Simulation summary

PdCo2PtGe2 (space group Amm2), at p = 1.5 GPa
functional: DFT (r2SCAN)
net magnetic moment: 0.00 μB/atom

AgCu4NiSn2 (space group Pm)
functional: DFT (LDA)
volume: 14.0 Å³/atom

Mo4AlGeC2 (space group P-6m2), biaxially strained by -2.4% in the (10-10) plane
functional: HSEsol
volume: 12.5 Å³/atom

B27-TiB, biaxially strained by +1.2% in the (010) plane
functional: DFT (r2SCAN)
lattice constant a: 6.177 Å
lattice constant b: 3.038 Å
lattice constant c: 4.611 Å
density: 4.504 g/cm³
mean distance to the nearest neighbour: 2.084 Å
shortest distance from Ti to its first shell of neighbours: 2.363 Å
lab value: TiB (Pnma): a = 6.12, b = 3.06, c = 4.56 Å (diffraction, on the paper's own axes); unstrained TiB (Pnma): density 4.57 g/cm³

VMnAl2 (space group P4/mmm), biaxially strained by -3% in the (001) plane
functional: DFT (PBEsol)
strain normal to the (001) plane: 4.407 %

Pt2AuCu2Pd3 (space group C2/m), +3.6% uniaxial strain along [010]
functional: EAM (force field)
energy relative to the unstrained cell: 5.301 meV/atom
uniaxial stress, positive in tension: 3.426 GPa

Hf2VIn (space group P4/mmm), +1% biaxial strain in the (001) plane
functional: hybrid DFT (HSE06)
density of states within about 0.2 eV of the Fermi level: 0.593 states/eV per atom
mean Fermi velocity: 5.309 10⁵ m/s

Hf2ZrSiO8 (space group P-42m)
functional: LAK
mean electron effective mass: 2.37 m_e

BaPb2Te3 (space group P-3m1)
functional: DFT (PBEsol)
hole mass (harmonic mean over directions): 0.258 m_e
shear modulus (Hill average): 21.91 GPa
Young's modulus (Hill average): 55.58 GPa
elastic constant C11: 66.97 GPa
elastic constant C12: 18.64 GPa

Hf4CoNi3Si4 (space group Pmm2)
functional: vdW-DF2
computed band gap: 0.00 eV

C4H6N6Se3 (space group C2/c)
functional: r2SCAN+D3(BJ)
hole mass (harmonic mean over directions): 1.911 m_e

Mn4Al4Si3Ge (space group I4mm), spins ferromagnetic
functional: DFT (PBEsol)
lattice constant a: 5.394 Å
lattice constant c: 11.47 Å
density: 4.823 g/cm³
mean distance to the nearest neighbour: 2.445 Å